[GW (G0W0@PBEsol)] tetragonal Cd3 Mg1 Te4 [No. 121]: calculated band gap = 1.89 eV
[r2SCAN] rhombohedral Nb2 Ru1 Ti2 [No. 166]: volume per atom = 16.4 A^3/atom
[r2SCAN+rVV10] monoclinic Ca5 Mg1 Se6 [No. 8] (remark: doubtful: it includes the strain energy of another functional's geometry): formation energy per atom = -1.88 eV/atom
[N12] trigonal Ba2 Ca1 Se3 [No. 164]: volume per atom = 32.0 A^3/atom
[PET-MAD-S 1.6+D3(BJ) (machine-learned potential)] rhombohedral C1 I1 N1 [No. 160], under 4 GPa: lowest zone-centre optic mode frequency (negative when imaginary) = 161.0 cm^-1
[vdW-DF3-opt2] P2Se [P21/m]: volume per atom = 21.0 A^3/atom
[SevenNet-l3i5 (machine-learned potential)] rhombohedral Ag1 Cl4 Li3 [No. 160], biaxial ε_∥ = -1%, (0001) plane: volume per atom = 22.4 A^3/atom
[HSE06] tetragonal Mg1 Rh2 W1 [No. 123], biaxial ε_∥ = +3%, (100) plane: volume per atom = 15.3 A^3/atom
[SCAN+rVV10] MgZnGa4O8 [R3m] (remark: doubtful: it includes the strain energy of another functional's geometry): formation energy per atom = -2.25 eV/atom
[PBEsol] Zn2GeSiN4 [I-42m]: elastic Debye temperature θ_D = 659.6 K
[PBEsol] orthorhombic Cd3 Cs2 Mg1 P4 Rb2 [No. 42]: volume per atom = 27.6 A^3/atom
[r2SCAN] A15 V3Au: mass per unit volume = 10.25 g/cm^3, mean nearest-neighbor separation = 2.491 Å, cell length a = 4.840 Å, ⟨d⟩ from the V site to its 14 NNs = 2.812 Å [measured: a = 4.88 Å (A15)]
[HSE06] cubic Ba1 Fe2 O6 Sr1 [No. 225]: volume per atom = 11.8 A^3/atom
[LDA+SOC] tetragonal Br1 La1 O1 [No. 129], under 0.5 GPa: lowest zone-centre optic mode frequency (negative when imaginary) = 101.3 cm^-1
[r2SCAN+D3(BJ)] Ca4AsSbO [I4mm], +1.6% biaxial strain in the (100) plane: calculated band gap = 1.42 eV
[r2SCAN0] hexagonal Be1 Li1 Sb1 [No. 186]: calculated minimum vertical band gap = 2.486 eV
[AM05] triclinic Ga1 K1 S3 Se1 Sn1 [No. 1]: harmonic average of the effective mass of holes over crystal directions = 1.059 m_0
[PET-OMAD-S (machine-learned potential)] monoclinic Al2 F5 H1 [No. 5]: volume per atom = 10.9 A^3/atom
[r2SCAN] monoclinic Cd1 Hg1 S2 [No. 8], keeping the HgZnS2 lattice: mean nearest-neighbor separation = 2.432 Å, ⟨d⟩ from the Cd site to its 4 NNs = 2.475 Å
[PBEsol] LaLuCu2O2S2 [P4mm]: electron effective mass = 0.33 m_0
[SevenNet-0 (machine-learned potential)] rhombohedral In3 O6 Sc1 [No. 146]: bulk modulus K = 156 GPa
[SOGGA] L10 MnPd [P4/mmm], +1% biaxial strain in the (001) plane: mean density of states in a window of roughly ±0.4 eV centred on E_F = 0.516 states/eV per atom, highest phonon frequency at q = 0 for the cell used in the calculation = 229.5 cm^-1, largest atomic spin magnetic moment = 3.655 μB, elastic strain energy = 1.258 meV per atom, mean in-plane stress (negative in compression) = 1.556 GPa [measured: unstrained MnPd (CuAuI type, P4/mmm): ordered moment 4.4 μB (for Mn, 298 K, neutron diffraction)]
[PBEsol] tetragonal Ag1 Mg1 Rb1 Te2 [No. 119]: C33 = 36.08 GPa, C44 = 8.02 GPa, isotropic Poisson ratio (VRH) = 0.299, polycrystalline longitudinal sound velocity = 2.724 km/s, transverse elastic wave velocity in the polycrystal = 1.459 km/s, elastic Debye temperature θ_D = 154.8 K
[r2SCAN] MgCd2SeSTe [Cm], +1% biaxial strain in the (001) plane: elastic strain energy = 1.003 meV per atom, mean in-plane stress (negative in compression) = 0.558 GPa
[PBEsol] trigonal Ge1 La1 O6 Ta1 [No. 163]: electron effective mass = 1.08 m_0
[HSE06] rhombohedral Ge1 Mo1 O2 [No. 166], -2% strain applied along the [11-20] axis: volume per atom = 11.5 A^3/atom
[PBEsol] MnCo4Ga3 [R-3m], -3.6% biaxial strain in the (0001) plane, other dimensions held: net spin moment = 0.54 Bohr magnetons per atom
[EAM (force field)] cubic Ag1 Cu7 [No. 225]: Voigt–Reuss–Hill shear modulus = 20.91 GPa, E_VRH = 59.07 GPa, C11 = 121.5 GPa, C12 = 108.6 GPa, C44 = 43.50 GPa, isotropic Poisson ratio (VRH) = 0.413
[r2SCAN] cubic double perovskite Sr2AlNbO6, +3% strain applied along the [111] axis: total (electronic + ionic) dielectric constant = 29.0 [measured: unstrained Sr2AlNbO6 (Fm-3m): static permittivity 31 (ceramic, microwave frequency)]
[r2SCAN+rVV10] tetragonal Cu1 Hf1 Pt1 Si2 [No. 119]: formation energy per atom = -0.68 eV/atom
[PET-MAD-S 1.6 (machine-learned potential)] Ba2SrAs2 [P-3m1]: lowest zone-centre optic mode frequency (negative when imaginary) = 71.89 cm^-1
[PBEsol] CaAl2Si2-type BaCd2As2 [P-3m1], at 0.5 GPa: calculated band gap = 0.32 eV [measured: BaCd2As2 (P-3m1) at ambient pressure: band gap 0.73 eV (powder, photoluminescence)]